DFT results

| crystal | symmetry | system | functional | mean atomic volume [Å3/atom] | experiment |
|---|---|---|---|---|---|
| RbDyS2 | R-3m, rhombohedral | - | r2SCAN+rVV10 | 26.8 | volume 27.22 Å³/atom (293 K, diffraction) |
| GdAg4Cu4In3Ga4Se16 | P-4, tetragonal | - | HSEsol | 24.5 | - |
| CaMgMo6S8 | P1, triclinic | - | r2SCAN | 18.8 | - |
| KNaCu2O4 | Pmmn, orthorhombic | - | r2SCAN+U | 14.9 | - |
| Mn3Co3Bi2 | P-6m2 | - | r2SCAN | 17.2 | - |
| YMnGe | P-62m | - | r2SCAN | 20.0 | YMnGe (Pnma): volume 19.69 Å³/atom (diffraction) |
| Nb5Tl2Te2 | I4/mmm | - | r2SCAN+rVV10 | 22.7 | - |
| HgAlSiAs3 | C222, orthorhombic | - | r2SCAN+rVV10 | 23.4 | - |
| Ca2Y2Mn2O9 | P321, trigonal | - | HSE06 | 11.8 | - |
| yttrium oxynitrate | C2/m, monoclinic | - | HSE06+D3 | 13.0 | - |
| MnTi3GeO10 | C2/m, monoclinic | - | r2SCAN+U | 11.0 | - |
| LaBi5Sb2S12 | P21/m, monoclinic | - | r2SCAN+rVV10 | 24.9 | - |
| Tl2ReTc3O16 | P1 | - | r2SCAN+rVV10 | 15.5 | - |
| calcium fluoride | Fm-3m, cubic | - | r2SCAN+rVV10 | 13.2 | volume 13.59 Å³/atom (diffraction) |
| gold | P63/mmc, hexagonal | - | r2SCAN+rVV10 | 19.0 | Au (Fm-3m): volume 16.96 Å³/atom (diffraction) |
| Na6Mg(SO4)4 | P1, triclinic | - | r2SCAN+rVV10 | 12.2 | Na6Mg(SO4)4 (P21/c): volume 12.57 Å³/atom (diffraction) |
| CsLi4BaSrLaAl12N16 | I-4 | - | r2SCAN | 12.0 | - |
| Ag3Ru2Sb(SO4)6 | C2 | - | r2SCAN+U | 13.3 | - |
| Ba2AgNb3O10 | I-4m2 | - | r2SCAN | 14.9 | - |
| GdMg15PSe15 | I4mm, tetragonal | - | r2SCAN | 20.9 | - |
| Zn5O4F2 | Pmn21, orthorhombic | - | r2SCAN | 11.6 | - |
| Ni2IrGe3 | Cmmm | - | r2SCAN | 14.8 | - |
| Rh2Ga3As4 | P-4m2 | no spin | r2SCAN+rVV10 | 20.5 | - |
| Be4N2HF | I-42m, tetragonal | - | r2SCAN+rVV10 | 7.6 | - |
| TmTa2Pt15Sn2 | I4/mmm, tetragonal | - | r2SCAN | 16.1 | - |
| layered perovskite K2SrTa2O7 | - | - | r2SCAN | 14.4 | volume 14.42 Å³/atom (diffraction) |
| Sn2Nb2O7 | C2/c, monoclinic | - | r2SCAN | 15.3 | - |
| Li4MgPd4Al | Cmmm, orthorhombic | - | r2SCAN | 14.6 | - |
| NaSr3Be3(BO3)3F4 | R3m | - | r2SCAN | 11.6 | volume 11.38 Å³/atom (93 K, diffraction) |
| Pt8GaAlGe6 | Pm, monoclinic | - | r2SCAN | 16.2 | - |
| Ba4SnO6 | R-3c, rhombohedral | - | r2SCAN | 18.1 | - |
| Sr3LaAl2Ta2O12 | Pn-3m, cubic | - | r2SCAN | 11.9 | - |